monoclinic TaTiSi4 [P21/m, No. 11] (P21/m configuration, 67% heteroatomic pairs) was studied in r²SCAN, where its near-Fermi-level density of states (DOS, window half-width ≈ 0.4 eV) equals 0.374 states/eV per atom.

Within GGA-PBEsol, rhombohedral NiRu3Si8 [R-3m, No. 166] (lattice fixed to that of Co3NiSi8) is found to have a near-Fermi-level density of states (DOS, window half-width ≈ 0.4 eV) of 0.403 states/eV per atom.

Within LDA, orthorhombic Pb4Na9 [Cmcm, No. 63] is found to have a near-Fermi-level density of states (DOS, window half-width ≈ 0.4 eV) of 0.291 states/eV per atom.

spinel Co2NiS4 (+3% [001] uniaxial strain, lateral dimensions fixed) was studied in GGA-PBEsol, where its near-Fermi-level density of states (DOS, window half-width ≈ 0.4 eV) equals 0.558 states/eV per atom, its E(ε) − E(0) equals 8.770 meV/atom and its applied uniaxial stress (σ > 0 for tension) equals 6.719 GPa.

monoclinic W2Ta2S5Se3 [Cm, No. 8] was studied in r²SCAN, where its near-Fermi-level density of states (DOS, window half-width ≈ 0.4 eV) equals 0.378 states/eV per atom.

HfZr2TiSe8 [P2/m] was studied in rev-vdW-DF2, where its near-Fermi-level density of states (DOS, window half-width ≈ 0.4 eV) equals 0.230 states/eV per atom.

tetragonal TiHf5N6 [P4/mmm, No. 123] (-2% [100] uniaxial strain) was studied in r²SCAN, where its near-Fermi-level density of states (DOS, window half-width ≈ 0.4 eV) equals 0.319 states/eV per atom.

Within PBE+D3(BJ), monoclinic Ta2SSe3 [Cm, No. 8] (remark: doubtful: the average over energy may be far from the value at the Fermi level itself, and can even change the other way) is found to have a near-Fermi-level density of states (DOS, window half-width ≈ 0.4 eV) of 0.616 states/eV per atom.

orthorhombic Nb8C5N [Cmmm, No. 65] was studied in LDA, where its near-Fermi-level density of states (DOS, window half-width ≈ 0.4 eV) equals 0.416 states/eV per atom.

Within GGA-PBE, orthorhombic VTi2HfO8 [Pmmm, No. 47] (shear strain of +3.6% between the [010] and [001] directions) (remark: doubtful) is found to have a near-Fermi-level density of states (DOS, window half-width ≈ 0.4 eV) of 0.246 states/eV per atom and a near-E_F spin polarization of 94.61 %.

Within r2SCAN+rVV10, tetragonal PdPtCo2 [P4mm, No. 99] is found to have a near-Fermi-level density of states (DOS, window half-width ≈ 0.4 eV) of 0.875 states/eV per atom, a near-E_F spin polarization of -67.95 % and a maximum atom-resolved spin moment of 2.221 μ_B.

hexagonal Co10TiCa [P6/mmm, No. 191] was studied in r²SCAN (remark: doubtful), where its near-Fermi-level density of states (DOS, window half-width ≈ 0.4 eV) equals 0.989 states/eV per atom, its near-E_F spin polarization equals -70.32 % and its maximum atom-resolved spin moment equals 1.842 μ_B.

monoclinic NbSiCSn [Cm, No. 8] was studied in r²SCAN, where its near-Fermi-level density of states (DOS, window half-width ≈ 0.4 eV) equals 0.413 states/eV per atom.

tetragonal Ni6FeMn [P4/mmm, No. 123] ((110)-plane biaxial strain: -1.5%) was studied in GGA-PBEsol, where its near-Fermi-level density of states (DOS, window half-width ≈ 0.4 eV) equals 0.905 states/eV per atom, its near-E_F spin polarization equals -17.19 %, its maximum atom-resolved spin moment equals 3.118 μ_B, its E(ε) − E(0) equals 6.876 meV/atom and its half-trace of the in-plane stress tensor (compression negative) equals -6.639 GPa.

trigonal Ni5Co6Fe [P3m1, No. 156] was studied in r²SCAN, where its near-Fermi-level density of states (DOS, window half-width ≈ 0.4 eV) equals 0.805 states/eV per atom, its near-E_F spin polarization equals -66.20 % and its maximum atom-resolved spin moment equals 2.890 μ_B.

Within r²SCAN, monoclinic NbTaHf6C8 [C2/m, No. 12] is found to have a near-Fermi-level density of states (DOS, window half-width ≈ 0.4 eV) of 0.201 states/eV per atom.

Within r²SCAN, HfTaTi6Si8 [Pmm2] is found to have a near-Fermi-level density of states (DOS, window half-width ≈ 0.4 eV) of 0.545 states/eV per atom.

Within r²SCAN, trigonal Sn4AuPd6Ag [P-3m1, No. 164] (under 1.5 GPa pressure) (remark: doubtful) is found to have a near-Fermi-level density of states (DOS, window half-width ≈ 0.4 eV) of 0.314 states/eV per atom.

tetragonal PdNiCo10Fe2Mn2 [I4/mmm, No. 139] ((001)-plane biaxial strain: -2%) was studied in GGA-PBEsol, where its near-Fermi-level density of states (DOS, window half-width ≈ 0.4 eV) equals 1.371 states/eV per atom, its near-E_F spin polarization equals -2.38 %, its maximum atom-resolved spin moment equals 2.679 μ_B and its half-trace of the in-plane stress tensor (compression negative) equals -6.414 GPa.

Within r²SCAN, monoclinic Pt3TiSe8 [C2/m, No. 12] is found to have a near-Fermi-level density of states (DOS, window half-width ≈ 0.4 eV) of 0.256 states/eV per atom.

monoclinic W4GeSi7 [Pm, No. 6] ((001)-plane biaxial strain: -1.6%) was studied in GGA-PBE, where its near-Fermi-level density of states (DOS, window half-width ≈ 0.4 eV) equals 0.143 states/eV per atom, its E(ε) − E(0) equals 12.30 meV/atom and its half-trace of the in-plane stress tensor (compression negative) equals -9.030 GPa.

Ti3B2Si [P63/mmc] (-1.6% biaxial strain in the (0001) plane) was studied in GGA-PBE, where its near-Fermi-level density of states (DOS, window half-width ≈ 0.4 eV) equals 0.558 states/eV per atom, its E(ε) − E(0) equals 5.980 meV/atom and its half-trace of the in-plane stress tensor (compression negative) equals -4.110 GPa.

Within LDA, tetragonal Ni2MnSb [P4/mmm, No. 123] (P4/mmm configuration, 67% heteroatomic pairs) is found to have a near-Fermi-level density of states (DOS, window half-width ≈ 0.4 eV) of 0.826 states/eV per atom, a near-E_F spin polarization of -26.89 %, a maximum atom-resolved spin moment of 2.371 μ_B and a configurational energy (Fm-3m ordering taken as zero) of -1.248 meV/atom.

Within rev-vdW-DF2, WV3SeTe7 [Pm] is found to have a near-Fermi-level density of states (DOS, window half-width ≈ 0.4 eV) of 0.654 states/eV per atom.

trigonal W3VS4Se4 [P3m1, No. 156] was studied in GGA-PBE, where its near-Fermi-level density of states (DOS, window half-width ≈ 0.4 eV) equals 0.164 states/eV per atom, its near-E_F spin polarization equals -18.87 % and its maximum atom-resolved spin moment equals 0.653 μ_B.

Within LDA, tetragonal Mn2HfSr3O9 [P4/mmm, No. 123] (remark: not the ground state) is found to have a near-Fermi-level density of states (DOS, window half-width ≈ 0.4 eV) of 0.387 states/eV per atom, a near-E_F spin polarization of 80.96 % and a maximum atom-resolved spin moment of 2.576 μ_B.

Sn2WMoS8 [Pmm2] (-1.5% biaxial strain in the (100) plane) was studied in rVV10, where its near-Fermi-level density of states (DOS, window half-width ≈ 0.4 eV) equals 0.361 states/eV per atom, its E(ε) − E(0) equals 2.391 meV/atom and its half-trace of the in-plane stress tensor (compression negative) equals -1.319 GPa.

Within GGA-PBEsol, orthorhombic HfMg14Li [Amm2, No. 38] is found to have a near-Fermi-level density of states (DOS, window half-width ≈ 0.4 eV) of 0.494 states/eV per atom.

Within r²SCAN, Pb2Ge3Si7 [Cm] is found to have a near-Fermi-level density of states (DOS, window half-width ≈ 0.4 eV) of 0.226 states/eV per atom.

tetragonal FeKF3 [P4/mmm, No. 123] was studied in GGA-PBEsol, where its near-Fermi-level density of states (DOS, window half-width ≈ 0.4 eV) equals 0.666 states/eV per atom and its maximum atom-resolved spin moment equals 3.516 μ_B. Experiment gives FeKF3 (Pm-3m) an ordered moment of 4.42 μB (for Fe).

monoclinic Ta3ZrC4 [C2/m, No. 12] ((001)-plane biaxial strain: +0.5%) was studied in r²SCAN, where its near-Fermi-level density of states (DOS, window half-width ≈ 0.4 eV) equals 0.277 states/eV per atom, its E(ε) − E(0) equals 1.195 meV/atom and its half-trace of the in-plane stress tensor (compression negative) equals 3.416 GPa.

Within PBE+D3(BJ), PtAs2 [P-3m1] (started as P31m) is found to have a near-Fermi-level density of states (DOS, window half-width ≈ 0.4 eV) of 0.447 states/eV per atom and an E − E_pyrite of 333.0 meV/atom.